Computed values

compound; symmetry; case; method; remark; result; experimental value
VAlO3; R-3; -; r²SCAN; -; largest local magnetic moment (spin contribution) 1.760 μB; -
HfTi3Si4; #6; -; GGA-PBE; -; "a-axis length 5.079 Å; lattice constant b 3.681 Å; c 6.645 Å; volumetric mass density 5.807 g/cm3; mean NN distance 2.513 Å; lattice parameter β (conventional cell) 90.51 degrees"; -
InPS2Te2; #5; -1% biaxial strain parallel to (001); GW (G0W0@PBE); -; calculated minimum direct band gap 0.933 eV; -
InGaSSe; P-6m2; +2% biaxial strain in the (0001) plane; LDA (VWN); doubtful: the gap is so narrow that the bands may be crossed or inverted; calculated band-gap energy 0.06 eV; -
dhcp Pd; -; -; vdW-DF2; -; calculated band-gap energy 0.00 eV; Pd (Fm-3m): band gap = 0 eV (a metal, no gap)
Cs3Sb; #225; under 2 GPa; PBE+D3; -; calculated band-gap energy 0.95 eV; Cs3Sb (cubic) at ambient pressure: band gap = 1.6 eV
InScO3; #167; -; GGA-PBE; -; enthalpy of formation -2.42 eV/atom; -
Al4NAs2Sb; R3m; -; GGA-PBE; -; average volume per atom 21.6 Å³ per atom; -
Ag5CuSn2; #6; uniaxially strained by -0.5% along [001]; PET-MAD-S 1.6 (machine-learned potential); -; "total energy per atom referenced to zero strain 0.053 meV atom⁻¹; axial stress under uniaxial loading (tensile positive) -0.206 GPa"; -
Al3NPAs; #156; -1.6% biaxial strain parallel to (0001); GGA-PBEsol; -; "a-axis length 3.599 Å; c 9.197 Å; volumetric mass density 3.233 g/cm3; mean NN distance 2.137 Å; minimum first-shell distance around P 2.279 Å; maximum distance from P to its first-shell neighbors 2.352 Å"; -
Pd2Si; P-62m; at 7.5 GPa; r²SCAN; -; average volume per atom 13.6 Å³ per atom; Pd2Si (P-62m) at ambient pressure: volume = 13.94 Å³/atom (diffraction)
RbC8; #191; -; GGA-PBE; -; near-Fermi-level density of states (DOS, window half-width ≈ 0.2 eV) 0.240 states/eV per atom; -
TiNbWC3; P3m1; -; MACE-MPA-0 (machine-learned potential); -; average volume per atom 10.6 Å³ per atom; -
NiCo2Ge; Fm-3m; -; GGA-PBEsol; -; "volumetric mass density 9.477 g/cm3; mean NN distance 2.420 Å; a-axis length 5.590 Å; Ni-site bond length averaged over the 8 nearest neighbours 2.420 Å"; -
BaLi2Se2; #139; -; PET-OMat-S (machine-learned potential); -; average volume per atom 23.5 Å³ per atom; -
Sr2PbTi3O9; #123; -; r²SCAN; -; average volume per atom 12.1 Å³ per atom; -